DFT results

[GGA-PBEsol] Sc2Co3Si (No. 194): mean atomic volume = 13.1 Å³ per atom; vs observed: volume = 13.96 Å³/atom (diffraction)
[r²SCAN] Pd2CdIn5 (No. 38), P = 2 GPa: mean atomic volume = 20.8 Å³ per atom